CdAg2I4 [I-42m] | DFT (r2SCAN) (remark: without LO-TO splitting) | highest phonon wavenumber at q = 0 (without LO–TO splitting): 141 1/cm
MgScPt [Cmcm], -1.5% biaxial strain in the (001) plane | PET-OMat-S (machine-learned potential) (remark: without LO-TO splitting) | highest phonon wavenumber at q = 0 (without LO–TO splitting): 366 1/cm
Zr₃SeTe₅ [P3m1] | rVV10 (remark: without LO-TO splitting) | highest phonon wavenumber at q = 0 (without LO–TO splitting): 217 1/cm
Sn₄Se₂STe [Cmmm] | DFT (r2SCAN) (remark: without LO-TO splitting) | highest phonon wavenumber at q = 0 (without LO–TO splitting): 157 1/cm
LiAgIn₂ [Fm3̄m] | DFT (r2SCAN) (remark: without LO-TO splitting) | highest phonon wavenumber at q = 0 (without LO–TO splitting): 250 1/cm
InAuSb₂ [Cmmm] | PET-MAD-S 1.6 (machine-learned potential) (remark: without LO-TO splitting) | highest phonon wavenumber at q = 0 (without LO–TO splitting): 152 1/cm
PbZn3S2Te2 [R3m], on the lattice of CdZn3S2Te2 | DFT-PBEsol (remark: without LO-TO splitting) | highest phonon wavenumber at q = 0 (without LO–TO splitting): 327 1/cm
laitakarite (Bi₄Se₃) [R3̄m], uniaxially strained by -3% along [11̄00] | MACE-MPA-0+D3(BJ) (machine-learned potential) (remark: without LO-TO splitting) | highest phonon wavenumber at q = 0 (without LO–TO splitting): 161 1/cm
LaIr₂ [Fd3̄m] | SevenNet-0 (machine-learned potential) (remark: without LO-TO splitting) | highest phonon wavenumber at q = 0 (without LO–TO splitting): 127 1/cm
cubic tetranickel nitride, biaxial ε∥ = +2.4%, (001) plane | DFT (r2SCAN) (remark: doubtful; without LO-TO splitting) | highest phonon wavenumber at q = 0 (without LO–TO splitting): 679 1/cm
ordered In₀.₇₅Al₀.₂₅As [Pm] | CHGNet 0.3.0 (machine-learned potential) (remark: without LO-TO splitting) | highest phonon wavenumber at q = 0 (without LO–TO splitting): 238 1/cm
Hg3CdSe2Te2 [R3m] | DFT (LDA) (remark: without LO-TO splitting) | highest phonon wavenumber at q = 0 (without LO–TO splitting): 176 1/cm
SrZn2SiAs [I4mm] | PET-OMAD-S (machine-learned potential) (remark: without LO-TO splitting) | highest phonon wavenumber at q = 0 (without LO–TO splitting): 277 1/cm
CaPd₂AgZn₂ [P3̄m1] | hybrid DFT (HSE06) (remark: without LO-TO splitting) | highest phonon wavenumber at q = 0 (without LO–TO splitting): 190 1/cm
γ-iron disilicide, (001) biaxial strain, ε∥ = +3.6%, ε⊥ = 0 | DFT-PBEsol (remark: doubtful: differences from other cells or methods may come from unequal k-meshes, smearings or other settings; without LO-TO splitting) | highest phonon wavenumber at q = 0 (without LO–TO splitting): 283 1/cm
YNiSiN [P4/nmm] | DFT-PBEsol (remark: without LO-TO splitting) | highest phonon wavenumber at q = 0 (without LO–TO splitting): 823 1/cm
AlB₂P₃ [P3m1], uniaxially strained by +1.5% along [0001] | DFT (r2SCAN) (remark: without LO-TO splitting) | highest phonon wavenumber at q = 0 (without LO–TO splitting): 742 1/cm
zinc telluride [F4̄3m], [001], [110] shear strain component = +1.5% | DFT-PBEsol (remark: without LO-TO splitting) | highest phonon wavenumber at q = 0 (without LO–TO splitting): 184 1/cm; vs measured: unstrained ZnTe (F-43m): highest zone-centre phonon 176.8 cm⁻¹ (inelastic neutron scattering at room temperature)
Ga₃Al₂N₃As₂ [R3m] | PET-OMAD-S (machine-learned potential) (remark: without LO-TO splitting) | highest phonon wavenumber at q = 0 (without LO–TO splitting): 691 1/cm
In₂Al₂N₃As [Cmm2], under 3 GPa pressure | DFT (r2SCAN) (remark: without LO-TO splitting) | highest phonon wavenumber at q = 0 (without LO–TO splitting): 636 1/cm
In₂Al₃As₃P₂ [Imm2] | DFT (r2SCAN) (remark: without LO-TO splitting) | highest phonon wavenumber at q = 0 (without LO–TO splitting): 419 1/cm
AgGaTe₂O₈ [C2/m] | DFT-PBEsol (remark: without LO-TO splitting) | highest phonon wavenumber at q = 0 (without LO–TO splitting): 801 1/cm
SrMg₂Rh [R3m] | SevenNet-l3i5 (machine-learned potential) (remark: without LO-TO splitting) | highest phonon wavenumber at q = 0 (without LO–TO splitting): 302 1/cm
AuBiS₂ [R3̄m], biaxial ε∥ = +0.75%, (0001) plane | WC (remark: without LO-TO splitting) | highest phonon wavenumber at q = 0 (without LO–TO splitting): 389 1/cm
CsRbNa₂Ti₂O₆ [Amm2], uniaxially strained by +1.2% along [100] | DFT (r2SCAN) (remark: without LO-TO splitting) | highest phonon wavenumber at q = 0 (without LO–TO splitting): 812 1/cm
Sn₃Si₂Ge [Imm2], biaxial ε∥ = -0.5%, (001) plane | PET-OMat-S+D3(BJ) (machine-learned potential) (remark: without LO-TO splitting) | highest phonon wavenumber at q = 0 (without LO–TO splitting): 383 1/cm
CrMo₃Ru₂ [R3̄m], (112̄0) biaxial strain, ε∥ = +2.4%, ε⊥ = 0 | hybrid DFT (HSE06) (remark: without LO-TO splitting) | highest phonon wavenumber at q = 0 (without LO–TO splitting): 361 1/cm
Ga₄PBiSb₂ [Pmm2] | DFT (r2SCAN) (remark: without LO-TO splitting) | highest phonon wavenumber at q = 0 (without LO–TO splitting): 331 1/cm
ordered ZnSe₀.₈Te₀.₂ [I4̄m2] | PET-OMAD-S+D3(BJ) (machine-learned potential) (remark: without LO-TO splitting) | highest phonon wavenumber at q = 0 (without LO–TO splitting): 240 1/cm
GeSi₅ [I4̄m2], under 2 GPa pressure | DFT (r2SCAN) (remark: without LO-TO splitting) | highest phonon wavenumber at q = 0 (without LO–TO splitting): 516 1/cm
Nb₂V₃Fe [R3̄m], biaxial ε∥ = +1.5%, (0001) plane | hybrid DFT (HSE06) (remark: without LO-TO splitting) | highest phonon wavenumber at q = 0 (without LO–TO splitting): 416 1/cm
Pb₇Sn₃ [C2/m], biaxial ε∥ = -2%, (001) plane | DFT (r2SCAN) (remark: without LO-TO splitting) | highest phonon wavenumber at q = 0 (without LO–TO splitting): 77 1/cm